* TiPS (P4/nmm), lattice fixed to that of ZrPS: SCAN theoretical band gap 0.00 eV
* VCr3B2 (Fmm2), +1.6% uniaxial strain along [001]: HSE06 (remark: without LO-TO splitting) highest zone-center phonon frequency 709 cm-1
* CsGeF3 (R3c): r2SCAN+SOC (remark: doubtful) mean electron effective mass 0.82 m_e
* Mg5S2Se2Te (R3m): PET-MAD-S 1.6 (machine-learned potential) lowest optical phonon at the zone centre (negative if imaginary) 36.36 cm⁻¹
* chalcopyrite InCuSe2 (I-42d): PBEsol elastic constant C44 31.97 GPa, Poisson's ratio (Hill average) 0.341, longitudinal speed of sound in a polycrystal 4.009 km/s, transverse speed of sound in a polycrystal 1.972 km/s, elastic Debye temperature 228.1 K; vs lab value: Poisson's ratio 0.35 (polycrystal, 295 K, from pulse-echo speeds of sound), longitudinal speed of sound 3.77 km/s (diamond-like, literature experiment), transverse speed of sound 2.1 km/s (diamond-like, literature experiment), Debye temperature 218 K (chalcopyrite)
* CaZn2Ga3 (P6/mmm): PET-MAD-S 1.6 (machine-learned potential) formation energy -0.21 eV/atom
* Ca4S3Se (P4/mmm), at 1 GPa: r2SCAN static dielectric constant 10.8
* Cs3F2Br (P-3m1): HSE06+BSE binding energy of the lowest direct exciton 0.817 eV, energy of the lowest bright exciton 4.600 eV, refractive index at 589 nm with excitons 1.705
* Ac2ZnO4 (I4/mmm): LDA theoretical smallest direct gap 2.819 eV
* Pd5Ti3 (P4/mmm), (110) biaxial strain, ε = -0.8%: r2SCAN+D3(BJ)-ATM density of states within about 0.2 eV of the Fermi level 0.601 states/eV per atom
* ZrHf3CN3 (Pmm2): r2SCAN-L volume 11.9 Å³/atom
* Zn4CdS2Te3 (R3m): r2SCAN lowest optical phonon at the zone centre (negative if imaginary) 28.50 cm⁻¹